DFT results

Experiment gives unstrained Nb2Se3 (P21/m) a band gap of 0 eV (a metal, no gap). According to HISS, monoclinic Nb2Se3 (space group P21/m) (shear strain of +4.5% between the [001] and [010] directions) has a calculated band gap of 0.00 eV. According to r2SCAN, In5Al2As3Sb4 (space group R3m) has a calculated band gap of 0.00 eV. According to r2SCAN, BaSrCdLaTe4 (space group Imma) (Imma order with 100% unlike pairs) has a calculated band gap of 0.00 eV. At the r2SCANh level, elpasolite ScNaCs2Cl6 shows a calculated band gap of 5.28 eV. In the lab, TiS2 (C6 (CdI2 type), P-3m1) shows an optical gap of 0.7 eV (298 K, near-stoichiometric, slightly Ti-rich). According to BEEF-vdW, rhombohedral TiS2 (space group R-3m) (remark: doubtful: the gap is so narrow that the bands may be crossed or inverted) has a calculated band gap of 0.08 eV. Measurements on unstrained HfSe3 (ZrSe3 type, P21/m) find an optical gap of 1.02 eV (diffuse reflectance spectroscopy). At the mBEEF level, HfSe3 (space group P21/m) (+0.75% uniaxial strain along [010]) shows a calculated band gap of 0.77 eV. At the HSE12s level, Pt3Cu4 (space group R3m) (+2% biaxial strain in the (0001) plane) shows a calculated band gap of 0.00 eV. At the HSE06 level, monoclinic C13H11Br2N2Sb (space group Cm) (pressure: 8 GPa) (remark: doubtful: the cell isn't fully relaxed) shows a calculated band gap of 2.55 eV. According to PBEsol+DMFT, orthorhombic GaZn3Ir2Fe4Ru2Ti4 (space group Fmm2) (pressure: 6 GPa) has a calculated band gap of 0.00 eV. At the HSE06 level, orthorhombic WZnSe4 (space group P21212) shows a calculated band gap of 0.00 eV. At the HSE12 level, Ga2TeSe2 (space group P1) shows a calculated band gap of 2.32 eV. At the HSE06 level, cubic Mo15Ta (space group Pm-3m) shows a calculated band gap of 0.00 eV. According to HSE06, trigonal AsSe2 (space group P-3m1) has a calculated band gap of 0.00 eV. According to r2SCAN, orthorhombic Zn3MgEu4Ge4 (space group Imm2) has a calculated band gap of 0.00 eV. According to HISS, MnBSi (space group P21/m) (remark: doubtful) has a calculated band gap of 0.59 eV. At the HSE06+D3(BJ) level, TiSe5 (space group Cmcm) shows a calculated band gap of 0.00 eV. At the WC level, tetragonal Al4Co2Fe (space group I4/mmm) shows a calculated band gap of 0.00 eV. At the HSE06 level, monoclinic SnBa2Te3 (space group C2/c) (pressure: 3 GPa) shows a calculated band gap of 1.94 eV. As measured, HgSrGeSe4 (Ama2) has a band gap of 2.42 eV (powder). According to r2SCAN, orthorhombic HgSrGeSe4 (space group Ama2) has a calculated band gap of 1.53 eV. According to SCAN+rVV10, AgAuSnO2 (space group C2/c) (on the lattice of AgAuPbO2) has a calculated band gap of 0.93 eV. At the LDA level, orthorhombic In3As2Sb (space group Immm) ((001) plane strained biaxially by +3%, remaining dimensions unchanged) shows a calculated band gap of 0.00 eV. According to LDA, rhombohedral LuAgS2 (space group R-3m) has a calculated band gap of 1.91 eV. At the GLLB-SC level, Cd6Zn4Se2TeS7 (space group Pm) shows a calculated band gap of 0.78 eV. According to rev-vdW-DF2, C10H14O4Pt (space group P-1) (-1.6% biaxial strain in the (001) plane) has a calculated band gap of 2.25 eV.